Relaxed structures from a DFT study of interstitial Al in Ga2O3 (C2/m)

They can include metastable forms, forms that only their symmetry keeps from distorting, and reference structures, such as a clean host or a free molecule. Many lattices were held, and may come from another functional.

A supercell with the defect (1 Al, 36 Ga and 54 O atoms, charge +3), relaxed in r2SCAN:
91
Lattice="0 9.1397 0 7.5287 4.5699 -5.651 -10.8849 0 -5.6579" pbc="T T T"
Al -3.407 4.574 -10.951
O -3.723 6.027 -9.946
O -3.668 9.143 -9.901
O -3.722 12.26 -9.948
Ga -2.73 7.565 -9.663
Ga -2.731 10.721 -9.663
O -6.03 4.575 -9.103
Ga -1.209 4.574 -9.135
O 0.155 5.93 -9.096
O -5.989 7.66 -9.07
O 0.213 9.143 -9.135
O -5.987 10.63 -9.069
O 0.154 12.358 -9.096
O -2.224 7.577 -7.896
O -2.224 10.707 -7.896
O -2.286 4.572 -7.756
Ga -5.469 4.574 -7.359
Ga 0.724 9.144 -7.367
Ga 0.739 6.099 -7.27
Ga -5.424 7.619 -7.339
Ga -5.423 10.668 -7.339
Ga 0.739 12.189 -7.269
O 1.729 4.574 -7.069
O 1.719 7.614 -7.08
O 1.719 10.674 -7.081
O -4.5 3.06 -7
O -4.5 6.088 -7
O -4.471 9.143 -6.953
Ga -2.521 9.142 -6.777
Ga -8.701 1.538 -6.747
Ga -2.601 3.032 -6.655
Ga -8.72 4.573 -6.717
Ga 3.592 4.572 -6.659
Ga -2.601 6.112 -6.654
Ga -8.702 7.606 -6.747
Ga 3.63 7.633 -6.697
Ga 3.63 10.651 -6.697
O -0.637 9.142 -6.105
O -6.785 1.487 -5.998
O -0.641 3.069 -6.029
O -6.827 4.573 -6.032
O 5.654 4.571 -5.961
O -0.64 6.075 -6.03
O 5.485 7.629 -5.973
O -6.784 7.657 -5.997
O 5.485 10.656 -5.973
O -8.869 2.984 -5.303
O 3.424 6.077 -5.303
O -8.869 6.163 -5.303
O -2.688 7.584 -5.342
O -9.105 9.144 -5.301
O 3.426 9.143 -5.309
O -2.688 10.701 -5.342
O 3.424 12.209 -5.303
O -2.738 4.574 -5.243
Ga -6.499 9.142 -4.816
Ga -6.977 3.067 -4.655
Ga -6.978 6.079 -4.655
Ga -0.775 7.587 -4.725
Ga -0.776 10.699 -4.724
Ga -0.852 4.573 -4.554
Ga 5.322 9.144 -4.617
Ga 5.237 6.152 -4.52
Ga 5.238 12.137 -4.52
O 1.076 4.573 -4.304
O 1.098 7.635 -4.272
O 1.097 10.65 -4.273
O -5.081 2.99 -4.226
O -5.081 6.153 -4.226
O -4.823 9.141 -4.163
Ga 2.063 3.056 -4.001
Ga -4.123 4.572 -3.981
Ga 2.064 6.089 -4
Ga 2.118 9.142 -3.987
Ga -3.891 1.581 -3.934
Ga -3.891 7.562 -3.934
O -1.295 9.144 -3.681
O -1.138 3.005 -3.434
O -1.139 6.142 -3.435
O -3.434 1.506 -2.156
O 2.499 3.039 -2.209
O -3.567 4.572 -2.225
O 2.501 6.105 -2.208
O -3.434 7.636 -2.156
O 2.533 9.141 -2.177
Ga -0.959 9.14 -1.972
Ga -0.721 3.023 -1.642
Ga -0.722 6.12 -1.643
O 0.264 4.573 -1.355
O 0.18 1.375 -1.282
O 0.18 7.768 -1.284

A supercell with the defect (1 Al, 64 Ga and 96 O atoms, charge +3), relaxed in r2SCAN:
161
Lattice="0 -12.1863 0 10.8849 0 5.6579 -2.7817 -6.0931 11.3065" pbc="T T T"
Al -0.036 -12.185 0.358
O -0.283 -7.636 1.389
O -0.282 -4.548 1.389
Ga 0.648 -9.206 1.668
Ga 0.695 -6.092 1.669
Ga 0.649 -2.979 1.668
Ga 2.185 -12.181 2.168
O 3.545 -10.829 2.215
O 3.571 -7.65 2.204
O 3.571 -4.535 2.204
O 3.544 -1.351 2.213
O 1.172 -9.183 3.432
O 1.195 -6.093 3.436
O 1.173 -3.002 3.432
O 1.117 -12.185 3.553
Ga 4.06 -7.618 3.982
Ga 4.06 -4.566 3.982
Ga 4.089 -10.654 4.062
Ga 4.089 -1.53 4.059
O 5.08 -9.146 4.234
O 5.08 -3.037 4.233
O 5.078 -12.185 4.263
O 5.049 -6.092 4.256
Ga 6.991 -9.117 4.624
Ga 0.84 -7.622 4.578
Ga 6.968 -6.092 4.588
Ga 0.839 -4.564 4.578
Ga 6.991 -3.066 4.623
Ga 0.773 -13.732 4.668
Ga 6.948 -12.185 4.676
Ga 0.772 -10.639 4.669
O 2.71 -13.707 5.298
O 2.709 -10.665 5.299
O 8.851 -9.129 5.338
O 2.718 -7.633 5.28
O 8.856 -6.093 5.296
O 2.718 -4.553 5.28
O 8.851 -3.056 5.337
O 9.026 -12.186 5.356
O 0.634 -12.187 6.04
O 6.795 -10.686 6.028
O 0.647 -9.137 6.013
O 6.791 -7.615 5.996
O 0.671 -6.093 5.999
O 6.791 -4.57 5.995
O 0.647 -3.05 6.013
O 6.796 -1.5 6.028
Ga 2.521 -12.187 6.72
Ga 2.546 -9.142 6.695
Ga 8.692 -7.6 6.696
Ga 2.549 -6.094 6.668
Ga 8.692 -4.585 6.696
Ga 2.547 -3.046 6.695
Ga 8.61 -10.604 6.82
Ga 8.61 -1.581 6.82
O -1.697 -13.718 7.043
O 4.442 -12.187 7.011
O -1.697 -10.657 7.043
O 10.54 -10.735 7.018
O 4.458 -9.145 7.006
O 4.445 -6.094 7.029
O 4.458 -3.042 7.006
O 10.54 -1.45 7.018
O -1.689 -7.596 7.081
O -1.689 -4.591 7.081
Ga -0.698 -15.235 7.31
Ga 5.431 -13.703 7.343
Ga -0.714 -12.187 7.333
Ga 5.431 -10.67 7.343
Ga -0.699 -9.139 7.31
Ga 5.453 -7.617 7.3
Ga -0.646 -6.094 7.31
Ga 5.454 -4.571 7.299
O 2.174 -7.613 7.843
O 2.174 -4.574 7.843
O 2.172 -13.719 7.861
O 8.253 -12.186 7.886
O 2.172 -10.656 7.861
O 8.289 -9.088 7.904
O 8.336 -6.093 7.851
O 8.289 -3.097 7.904
O -0.252 -15.248 9.104
O 5.91 -13.702 9.111
O -0.231 -12.187 9.109
O 5.91 -10.671 9.111
O -0.252 -9.126 9.104
O 5.875 -7.621 9.085
O -0.222 -6.094 9.127
O 5.875 -4.566 9.085
Ga 2.641 -13.7 9.635
Ga 2.641 -10.675 9.635
Ga 2.704 -7.636 9.582
Ga 8.836 -6.093 9.61
Ga 2.703 -4.552 9.582
Ga 8.778 -12.186 9.657
Ga 8.808 -9.129 9.664
Ga 8.808 -3.056 9.664
O 3.635 -15.214 9.949
O 9.775 -13.708 9.937
O 3.638 -12.187 9.942
O 9.774 -10.664 9.937
O 3.635 -9.16 9.948
O 9.812 -7.617 9.956
O 3.614 -6.094 10.014
O 9.812 -4.569 9.956
Ga -0.577 -16.742 10.221
Ga 5.556 -15.221 10.248
Ga 5.555 -9.152 10.248
Ga -0.577 -7.631 10.221
Ga 5.57 -6.093 10.229
Ga -0.59 -13.705 10.257
Ga 5.558 -12.187 10.285
Ga -0.59 -10.669 10.257
O 1.294 -13.738 10.95
O 1.294 -10.635 10.949
O 7.474 -6.093 10.885
O 1.35 -16.793 10.953
O 7.463 -15.219 10.952
O 7.441 -12.187 10.975
O 7.462 -9.155 10.951
O 1.35 -7.581 10.952
O 5.418 -7.656 11.616
O 5.418 -4.531 11.616
O -0.746 -15.326 11.676
O 5.383 -13.72 11.685
O -0.744 -12.186 11.666
O 5.383 -10.654 11.685
O -0.746 -9.046 11.675
O -0.983 -6.092 11.66
Ga 1.65 -6.093 12.117
Ga 7.328 -7.65 12.24
Ga 7.328 -4.538 12.24
Ga 1.15 -15.215 12.324
Ga 1.15 -9.157 12.322
Ga 7.271 -13.707 12.384
Ga 1.122 -12.186 12.368
Ga 7.271 -10.667 12.384
O 3.05 -15.293 12.738
O 3.026 -12.186 12.68
O 3.049 -9.077 12.738
O 3.304 -6.092 12.818
Ga 4.237 -16.695 13.037
Ga 4.022 -13.713 12.97
Ga 4.022 -10.658 12.97
Ga 4.237 -7.675 13.037
O 6.788 -6.094 13.295
O 6.951 -15.281 13.532
O 6.94 -12.187 13.541
O 6.952 -9.093 13.532
O 4.535 -13.715 14.737
O 4.535 -10.654 14.737
O 4.666 -16.776 14.825
O 4.667 -7.593 14.824
Ga 7.149 -6.094 14.998
Ga 7.387 -15.266 15.32
Ga 7.421 -12.187 15.309
Ga 7.388 -9.107 15.32
O 8.394 -13.742 15.605
O 8.394 -10.632 15.605
O 8.296 -16.912 15.682
O 8.296 -7.461 15.682

A supercell with the defect (1 Al, 36 Ga and 54 O atoms, charge +3), relaxed in HSE06:
91
Lattice="0 9.1259 0 7.529 4.563 -5.6313 -10.8985 0 -5.6559" pbc="T T T"
Al -3.408 4.563 -10.907
O -3.728 6.026 -9.929
O -3.663 9.126 -9.888
O -3.728 12.226 -9.93
Ga -2.732 7.552 -9.644
Ga -2.732 10.7 -9.644
O -6.007 4.564 -9.082
Ga -1.191 4.565 -9.106
O 0.166 5.915 -9.064
O 0.235 9.126 -9.107
O 0.165 12.34 -9.065
O -5.968 7.643 -9.048
O -5.966 10.611 -9.047
O -2.241 7.565 -7.878
O -2.24 10.687 -7.878
O -2.271 4.563 -7.737
Ga -5.458 4.564 -7.342
Ga -5.41 7.604 -7.323
Ga 0.733 9.127 -7.341
Ga -5.409 10.649 -7.323
Ga 0.749 6.086 -7.243
Ga 0.748 12.168 -7.243
O 1.719 7.599 -7.054
O 1.719 10.655 -7.054
O -4.496 3.054 -6.984
O 1.729 4.564 -7.038
O -4.496 6.074 -6.984
O -4.468 9.127 -6.936
Ga -2.515 9.126 -6.762
Ga -8.7 1.535 -6.738
Ga -8.719 4.563 -6.715
Ga -8.7 7.59 -6.738
Ga 3.634 7.621 -6.678
Ga 3.634 10.631 -6.678
Ga -2.596 3.025 -6.638
Ga 3.593 4.563 -6.642
Ga -2.596 6.101 -6.638
O -0.636 9.126 -6.095
O -6.778 1.478 -5.991
O -0.633 3.057 -6.015
O -6.827 4.563 -6.031
O -0.633 6.069 -6.014
O -6.777 7.647 -5.99
O 5.49 7.618 -5.962
O 5.491 10.635 -5.962
O 5.676 4.562 -5.948
O -8.862 2.973 -5.287
O 3.437 6.062 -5.274
O -8.862 6.153 -5.287
O -2.682 7.565 -5.317
O -9.108 9.127 -5.278
O 3.436 9.126 -5.28
O -2.682 10.687 -5.317
O 3.437 12.191 -5.274
O -2.73 4.564 -5.221
Ga -6.488 9.125 -4.815
Ga -0.769 7.572 -4.704
Ga -0.769 10.681 -4.705
Ga -6.973 3.063 -4.646
Ga -6.972 6.063 -4.647
Ga 5.336 9.127 -4.597
Ga -0.843 4.564 -4.534
Ga 5.248 6.139 -4.5
Ga 5.248 12.115 -4.5
O 1.088 4.563 -4.288
O 1.11 7.62 -4.261
O 1.109 10.631 -4.262
O -5.076 2.986 -4.224
O -5.076 6.138 -4.224
O -4.821 9.125 -4.164
Ga 2.066 3.048 -3.989
Ga -4.123 4.562 -3.976
Ga 2.067 6.078 -3.988
Ga 2.12 9.126 -3.974
Ga -3.897 1.576 -3.929
Ga -3.897 7.548 -3.928
O -1.262 9.127 -3.656
O -1.113 3.001 -3.416
O -1.114 6.127 -3.416
O -3.457 1.504 -2.155
O 2.498 3.03 -2.201
O -3.584 4.563 -2.223
O 2.5 6.095 -2.201
O -3.458 7.62 -2.155
O 2.526 9.125 -2.166
Ga -0.914 9.127 -1.957
Ga -0.705 3.021 -1.629
Ga -0.705 6.106 -1.629
O 0.199 1.382 -1.275
O 0.279 4.564 -1.342
O 0.199 7.746 -1.276

A supercell with the defect (1 Al, 36 Ga and 54 O atoms, charge +3), relaxed in PBEsol:
91
Lattice="0 9.148 0 7.5225 4.574 -5.6366 -10.8866 0 -5.6577" pbc="T T T"
Al -3.402 4.573 -10.934
O -3.72 6.03 -9.918
O -3.661 9.147 -9.879
O -3.72 12.265 -9.919
Ga -2.727 7.567 -9.648
Ga -2.727 10.728 -9.648
O -6.034 4.576 -9.089
Ga -1.196 4.577 -9.119
O 0.165 5.936 -9.076
O -5.993 7.665 -9.054
O 0.216 9.149 -9.117
O -5.991 10.634 -9.053
O 0.164 12.365 -9.077
O -2.211 7.581 -7.883
O -2.211 10.713 -7.883
O -2.286 4.573 -7.749
Ga -5.457 4.575 -7.35
Ga 0.737 9.15 -7.353
Ga 0.75 6.101 -7.252
Ga -5.408 7.623 -7.332
Ga -5.407 10.674 -7.33
Ga 0.75 12.199 -7.252
O 1.738 4.576 -7.051
O 1.726 7.618 -7.062
O 1.726 10.682 -7.062
O -4.493 3.061 -6.987
O -4.493 6.089 -6.987
O -4.464 9.149 -6.931
Ga -2.51 9.147 -6.77
Ga -8.688 1.536 -6.744
Ga -8.711 4.573 -6.713
Ga -8.688 7.611 -6.745
Ga 3.638 7.637 -6.682
Ga 3.638 10.658 -6.682
Ga -2.592 3.033 -6.647
Ga 3.599 4.573 -6.642
Ga -2.592 6.114 -6.646
O -0.626 9.147 -6.093
O -6.771 1.486 -5.989
O -0.632 3.071 -6.016
O -6.817 4.573 -6.025
O -0.631 6.076 -6.015
O 5.493 7.634 -5.953
O -6.769 7.659 -5.988
O 5.493 10.663 -5.953
O 5.654 4.573 -5.942
O -8.858 2.983 -5.299
O 3.43 6.082 -5.288
O -8.858 6.167 -5.299
O -2.679 7.588 -5.334
O -9.086 9.15 -5.298
O 3.433 9.149 -5.293
O -2.68 10.71 -5.335
O 3.43 12.216 -5.286
O -2.729 4.576 -5.235
Ga -6.473 9.147 -4.814
Ga -0.766 7.592 -4.713
Ga -0.766 10.707 -4.713
Ga -6.964 3.067 -4.647
Ga -6.964 6.081 -4.649
Ga 5.331 9.149 -4.598
Ga -0.845 4.575 -4.538
Ga 5.244 6.155 -4.499
Ga 5.243 12.143 -4.498
O 1.084 4.574 -4.292
O 1.105 7.639 -4.253
O 1.105 10.655 -4.256
O -5.067 2.989 -4.215
O -5.067 6.155 -4.215
O -4.807 9.146 -4.143
Ga 2.066 3.055 -3.988
Ga -4.115 4.572 -3.972
Ga 2.068 6.092 -3.987
Ga 2.124 9.147 -3.974
Ga -3.878 1.58 -3.924
Ga -3.878 7.564 -3.924
O -1.301 9.151 -3.677
O -1.135 3.006 -3.424
O -1.137 6.146 -3.424
O 2.516 3.038 -2.2
O -3.548 4.573 -2.22
O 2.519 6.107 -2.199
O 2.554 9.147 -2.169
O -3.408 1.504 -2.15
O -3.409 7.639 -2.15
Ga -0.956 9.15 -1.97
Ga -0.707 3.024 -1.635
Ga -0.708 6.127 -1.635
O 0.189 1.374 -1.274
O 0.275 4.576 -1.348
O 0.189 7.778 -1.275
